Computed values

formula  symmetry  system  method  volume [Å³ per atom]  observed
In2Ga2AlAs5  R3m, no. 160  -  PET-OMAD-S (machine-learned potential)  25.0  -
Cd2YPO6  R-3  -  r2SCAN  11.2  -
Cr6AlGaN2  Fm-3m, no. 225  -  PET-OMat-S (machine-learned potential)  11.3  -
GdAuSTe  R-3m  -  r2SCAN+D3(BJ)  26.7  -
RuCuAl2  Fm-3m, no. 225  -  LDA  12.8  -
In2SnS  I-42d, no. 122  -  TPSS  31.8  -
ordered HgTe0.25S0.75  P-43m, no. 215  -  PET-OMat-S+D3(BJ) (machine-learned potential)  28.2  -
chalcopyrite CuGaTe2  -  uniaxial [100] strain of +3%  HSE06  27.9  -
cubic antiperovskite Sr3SiO  Pm-3m, no. 221  -  optPBE-vdW  25.9  Sr3SiO (Pnma): volume = 25.54 Å³/atom (diffraction)
1T-Sc2CCl2  -  -  HSE06+D3(BJ)  17.4  -
Ti3Si5C8  P3m1  -  PET-MAD-S 1.6 (machine-learned potential)  11.4  -
Ca2Zn3CdGa2Al2  C2, no. 5  -  r2SCAN  19.8  -